Simulation summary

1. beta-As2Te3 (R-3m), +2.25% biaxial strain in the (0001) plane, other dimensions held: HSE12 calculated minimum vertical band gap 0.510 eV; vs expt.: unstrained As2Te3 (monoclinic, C2/m): band gap = 1.0 eV (0 K)
2. Na2UF8 (I4/mmm), +2.4% biaxial strain in the (001) plane: hybrid DFT (HSE06) calculated minimum vertical band gap 4.887 eV, hole effective mass m_h* harmonically averaged over directions 4.652 m0, ΔE vs. the undeformed cell 1.809 meV atom⁻¹, mean in-plane normal stress in the tension-positive convention 0.746 GPa
3. monoclinic C6 F6 (#14): r2SCAN+D3(BJ) calculated minimum vertical band gap 3.772 eV
4. tetragonal B2 C1 Se1 (#122), on the lattice of B2CS: DFT-PBEsol calculated minimum vertical band gap 0.504 eV
5. Ca4Sn2S3O5 (Pm), +0.5% biaxial strain in the (001) plane: PBE0-1/3 calculated minimum vertical band gap 3.189 eV
6. ZnS (P63mc), +2% biaxial strain in the (0001) plane: HSE06@PBE calculated minimum vertical band gap 3.058 eV; vs expt.: unstrained ZnS (zincblende, F-43m): band gap = 3.68 eV (300 K)
7. rhombohedral Mg2 O8 Sb2 Sr1 (#148), +2.25% biaxial strain in the (0001) plane: r2SCAN0 calculated minimum vertical band gap 4.786 eV
8. B1 YN, +1.5% uniaxial strain along [001], other dimensions held: QSGW calculated minimum vertical band gap 1.885 eV; vs expt.: unstrained YN (Fm-3m): smallest direct gap = 1.45 eV (powder, optical absorption edge)